First-principles data

We ran EV93 on monoclinic GaAl$_2$P$_3$ (No. 9) and found that its m$_h$* (harmonic average over directions) is 0.342 m_0.

When tetragonal Ba$_2$ZrSnO$_6$ (No. 123) is calculated with LDA, the m$_h$* (harmonic average over directions) is 1.222 m_0.

When orthorhombic CsPbBr$_3$ (ε$_{biax}$ = -1.5% in the (010) plane) is calculated with r2SCAN+rVV10, the m$_h$* (harmonic average over directions) is 1.445 m_0. Experiment gives unstrained CsPbBr3 (Pnma) a hole mass of 0.26 m_e (angle-resolved photoelectron spectroscopy).

When AlH3 (R-3c) (at 15 GPa) is calculated with vdW-DF-C09, the m$_h$* (harmonic average over directions) is 0.672 m_0.

When trigonal Al$_5$InP$_2$As$_4$ (No. 156) (+1% [1$\bar{1}$00] uniaxial strain) is calculated with PBEsol, the m$_h$* (harmonic average over directions) is 0.268 m_0, the E$_{strained}$ − E$_{unstrained}$ is 0.727 meV per atom and the uniaxial stress σ (positive in tension) is 1.034 GPa.

When BaSrLaTaO6 (Cm) (+3% uniaxial strain along [001], other dimensions held) is calculated with HSE06 (remark: doubtful), the m$_h$* (harmonic average over directions) is 2.921 m_0.

We ran HSE06 on tetragonal SrSnO$_3$ (ε$_{biax}$ = +3% in the (001) plane) (remark: doubtful) and found that its m$_h$* (harmonic average over directions) is 1.598 m_0.

We ran rev-vdW-DF2 on rhombohedral YOI (No. 166) (ε$_{biax}$ = +2.4% in the (0001) plane) and found that its m$_h$* (harmonic average over directions) is 0.815 m_0, its E$_{strained}$ − E$_{unstrained}$ is 10.62 meV per atom and its mean in-plane stress σ$_∥$ (positive = tensile) is 2.941 GPa.

When rhombohedral Al$_4$C$_3$ (strained +2.4% in shear between [1$\bar{1}$00] and [11$\bar{2}$0]) is calculated with r²SCAN, the m$_h$* (harmonic average over directions) is 0.736 m_0, the E$_{strained}$ − E$_{unstrained}$ is 2.361 meV per atom and the shearing stress is 2.782 GPa.

When dolomite-type MgCdC$_2$O$_6$ (No. 148) (-3% [11$\bar{2}$0] uniaxial strain) is calculated with PBEsol (remark: doubtful), the m$_h$* (harmonic average over directions) is 2.508 m_0.

When orthorhombic AgCNS (No. 58) is calculated with PBEsol, the m$_h$* (harmonic average over directions) is 0.774 m_0.

When monoclinic GaBiTa$_2$O$_8$ (No. 8) (same cell size and shape as InGaTa$_2$O$_8$) is calculated with r²SCAN, the m$_h$* (harmonic average over directions) is 3.137 m_0.

We ran HSE06 on tetragonal SrLiSeF (No. 129) (remark: doubtful) and found that its m$_h$* (harmonic average over directions) is 0.758 m_0.

We ran MGGAC on trigonal Na$_2$Ta$_2$Se$_3$S (No. 156) (ε$_{biax}$ = -2% in the (0001) plane) (remark: doubtful) and found that its m$_h$* (harmonic average over directions) is 0.536 m_0.

When orthorhombic Ga$_2$S$_2$ClI (No. 25) is calculated with vdW-DF-C09 (remark: doubtful), the m$_h$* (harmonic average over directions) is 0.440 m_0.

We ran r²SCAN on orthorhombic ordered SnSe$_{0.5}$Te$_{0.5}$ (No. 31) (+2.4% strain along [100], no Poisson relaxation) and found that its m$_h$* (harmonic average over directions) is 0.229 m_0.